DFT results

WMo3Te8 (P-6m2), neutral Te vacancy (site 4 of 4), 36-atom cell by DFT (PBE) -> total spin moment m<sub>s</sub> of the cell 0.000 Bohr magnetons, max. atomic spin moment m<sub>s</sub> 0.000 Bohr magnetons
cadmium hafnate (C2/m), (0 0 1) face, film 21.2 angstroms in thickness by HSE06@PBE -> calculated energy band gap 3.97 eV
Bi<sub>6</sub>TeS<sub>5</sub>Se<sub>3</sub>, free-standing 2D crystal by DFT (PBEsol) -> E<sub>vac</sub> − E<sub>CBM</sub> 5.06 eV
LiCo<sub>2</sub>S<sub>2</sub>O<sub>2</sub> (Cm), P-for-O substitution (site 2 of 3), P doping level: 25% by PW91 -> density of states N(E) averaged over approximately E<sub>F</sub> ± 0.4 eV 0.582 states/eV per atom, spin polarization near E<sub>F</sub> -8.23 %, total spin moment m<sub>s</sub> of the cell 0.842 Bohr magnetons, max. atomic spin moment m<sub>s</sub> 0.311 Bohr magnetons
ordered Sc<sub>0.5</sub>In<sub>0.5</sub>N (Cm) by vdW-DF-cx -> average electron effective mass 0.47 m_e
Th<sub>2</sub>Al, (101)-cut slab, ca. 9 Å thick, outermost aluminum exchanged for indium by r2SCAN meta-GGA -> calculated energy band gap 0.00 eV
Ti<sub>6</sub>CN<sub>5</sub> (Cmmm), neutral missing Ti atom (site 4 of 4), vs. pure elements, 24 atoms/cell by r2SCAN meta-GGA (remark: doubtful: it includes the strain energy of another functional's geometry) -> energy of formation 4.59 eV
stishovite (silica) by MS2 -> calculated maximum bandgap in the neighbourhood of the Fermi energy 5.998 eV, calculated HOMO-LUMO gap 5.998 eV [experiment: optical gap 8.75 eV (single crystal, 290 K, optical absorption threshold)]
hcp silver (P6<sub>3</sub>/mmc), (0001) face, film 4.8 angstroms in thickness by LDA+SOC -> calculated energy band gap 0.00 eV [experiment: bulk Ag (Fm-3m): band gap 0 eV (a metal, no gap)]
YSeH (P-6m2), neutral Li interstitial, 24-atom supercell by DFT (PBEsol) -> calculated maximum bandgap in the neighbourhood of the Fermi energy 1.387 eV, calculated HOMO-LUMO gap 0.000 eV
MoAl<sub>5</sub> (P6<sub>3</sub>22), (10-10) face, film 8.5 angstroms in thickness by DFT (PBEsol) -> surface energy 2.13 J m-2
Co2NiPtSi8 (I4/mmm) by DFT (PBEsol) (remark: doubtful) -> density of states N(E) averaged over approximately E<sub>F</sub> ± 0.4 eV 0.229 states/eV per atom